compound; space group; system; experimental value; method; volume [Å³/atom]
IrRhIn₂; No. 123; -; -; PET-OMAD-S (machine-learned potential); 16
Pd3In; Pmm2; -; -; MS-PBEl; 16
ZrIrCoAl; No. 216; -; -; SevenNet-l3i5 (machine-learned potential); 15
yttrium oxyselenide; No. 164; -; -; r²SCAN; 17
AgIn₂AsS₂; No. 119; at 1 GPa; -; B1WC; 25
Mg₃PCl₃; No. 6; -; -; BEEF-vdW; 28
ordered Ta₅Mo₀.₅W₀.₅; No. 12; +0.75% biaxial strain in the (001) plane; -; PBEsol; 17
germanium; -; at 1 GPa; Ge (Fd-3m) at ambient pressure: volume 22.64 Å³/atom (298 K, diffraction); MS1; 23
HfSc₂B₆; No. 191; -; -; r²SCAN; 10
ordered Sn₀.₅Si₀.₅O₂; No. 82; -; -; r²SCAN; 18
ZrTi₂Se₆; No. 148; +3% biaxial strain in the (0001) plane; -; HSE06+D3(BJ); 22
AcCuOTe; P4/nmm; +2% biaxial strain in the (001) plane; -; MACE-MPA-0 (machine-learned potential); 22
TiPdCuIn; No. 216; -; -; r²SCAN; 16
Ga₄N₃As; No. 25; -; -; r²SCAN; 14
A-type lanthanum oxide; -; -; La2O3 (Ia-3): volume 18.62 Å³/atom (diffraction); r2SCAN+rVV10; 16
TaNiCuAl; No. 216; -; -; EAM (force field); 14
Ca₃InPd₄; No. 229; -; -; LDA; 19
KHg₂BSe₂S₂; No. 31; -; -; PBEsol; 23
InGaNSb; R3m; -; -; HSE06; 21
YFe₂SiP; No. 107; -; -; PBEsol; 14
La₂Ni₂AlSi; No. 99; -; -; r²SCAN; 21
PbCdSnS₃; No. 156; -; -; SevenNet-0 (machine-learned potential); 24
γ-gallium selenide; -; -; GaSe (P63/mmc): volume 24.13 Å³/atom (diffraction); LDA; 23
Si₂Sn; No. 129; -; -; PBEsol; 24